Computed values

W₇Mo₂₄Zn intermetallic (No. 225), (311) surface plane by r2SCAN meta-GGA -> surface energy 3.4 J/m2
scandium aluminum oxide Sc₃AlO₆ (No. 206) by r2SCAN meta-GGA -> mean surface energy of the equilibrium shape 1.09 J/m², share of the equilibrium shape on its main form of face 100 %, flatness of the equilibrium shape 1, elongation of the equilibrium shape 1, sphericity of the equilibrium shape 0.85, formation energy of a 5 nm particle -3.553 eV per atom
lutetium zirconium oxide Lu₂ZrO₅ (No. 63), nitrogen interstitial by r2SCAN meta-GGA -> binding energy of one added N atom -3.23 eV, volume that one added N atom takes up 2.9 Å³, change of the cell's net moment with one N atom added 1 μB
(100) Cu₇AuP₈N₁₆ surface (No. 82) by r2SCAN meta-GGA -> work function 5.4 eV
x-Ca2SiO4 (P21/c) by a hybrid's calculation of manganese's light (HSE06 ΔSCF on r2SCAN+U's structure, scaled to measurement) -> energy of Mn²⁺'s emission 2.065 eV
Cd2ZnTe2Se (Cmc21) by HSE06+D3 -> magnetic moment 0.0 μB/atom
cesium molybdenum chloride CsMo₃Cl₇ (No. 163), (0001) surface plane by r2SCAN+U+rVV10 (remark: perhaps lowered by a distortion) -> surface energy 0.2 J/m2
Gd₁₁Al₂₀SbO₄₈ (No. 22) by r2SCAN meta-GGA (remark: the magnetic order is undecided) -> largest atomic moment 6.87 μB, magnetisation 0.09 T, lead of parallel spins over the best other order -1 meV per magnetic atom